formula & symmetry & case & method & remark & result & experimental value \\
\hline
monoclinic CoLi$_{17}$O$_{18}$ & #8 & close pair & r2SCAN & doubtful: two programs disagree under PBEsol & energy of the pair relative to the two isolated defects -3.765 eV & - \\
hexagonal NiSe & #176 & (0001) slab, 7.5 Å film & r2SCAN+rVV10 & - & γ$_{surf}$ 0.50 J m⁻² & - \\
tetragonal GaCa$_5$Ge$_2$ & #140 & point defect In$_{\mathrm{Ge}}$, 1 in 8 & HSE06 & - & DOS near E$_F$ (about ±0.4 eV) 0.505 states/eV per atom & - \\
hexagonal NbLiO$_2$ & #194 & point defect Ag$_{\mathrm{Nb}}$, 1 in 8 & PBEsol & doubtful: the moment doesn't fit the electron count, so bands are partly filled on this k-mesh & total magnetic moment per cell 0.831 μ_B; highest spin moment of any atom 0.112 μ_B & - \\
cubic OsLaNaH$_6$ & #216 & - & r2SCAN & - & calculated largest energy gap near the Fermi level 2.856 eV; calculated occupied-unoccupied gap 2.856 eV & - \\
monoclinic Y$_6$AsN$_2$S$_2$ & #12 & (110) slab, 10.6 Å film & PBEsol & - & calculated band gap 0.00 eV & - \\
tetragonal AgPt$_{12}$Mg$_3$ & #123 & point defect Mg$_{\mathrm{Pt}}$[0] (site 3 of 5), 32-atom cell & OFR2 & - & DOS near E$_F$ (about ±0.4 eV) 0.738 states/eV per atom & - \\
Ti4BiN2S & P-6m2 & (11-20) surface, 4.8 Å film & r2SCAN+SOC & doubtful: it includes the strain energy of another functional's geometry & γ$_{surf}$ 1.41 J m⁻² & - \\
rhombohedral TaLaBa$_2$O$_6$ & #148 & point defect Bi$_{\mathrm{Ba}}$, 1 in 6 & DD-r2SCANH & doubtful & calculated largest energy gap near the Fermi level 2.517 eV & - \\
Cr$_3$W & - & (110) film, about 8 Å thick & PBEsol & - & unit-cell edge length a 4.120 Å; unit-cell edge length b 5.827 Å; average nearest-neighbor distance ⟨d$_{NN}$⟩ 2.426 Å; thickness excluding van der Waals radii 6.232 Å & - \\
Zn$_2$PdNb & - & (110) film, about 8 Å thick (on the ordered crystal's own axes), with Ti for the outermost Nb & PBEsol & - & net spin moment 0.12 μB per atom & - \\
monoclinic NiCuO$_2$ & #12 & (100) slab, 12.1 Å film & PBEsol & - & net spin moment 0.25 μB per atom & - \\
tetragonal NiHf$_2$ & #140 & - & PBEsol & - & atomic volume 17.3 Å3/atom & volume = 17.95 Å³/atom (diffraction) \\
cubic Co$_3$Cr & #221 & - & PET-OMat-S (machine-learned potential) & - & polycrystalline longitudinal sound velocity 5.763 km/s; polycrystalline shear wave velocity 3.795 km/s; Debye temperature from elastic wave velocities 561.0 K & - \\
tetragonal Rb$_2$TeCl$_2$Br$_4$ & #87 & point defect S$_{\mathrm{Te}}$, 1 in 4 & PBEsol & - & ΔE$_{sub}$ 1.97 eV & - \\
Cd5SSe4 & Immm & (100) surface, 3.9 Å film & LDA & doubtful: it includes the strain energy of another functional's geometry & γ$_{surf}$ 0.49 J m⁻² & - \\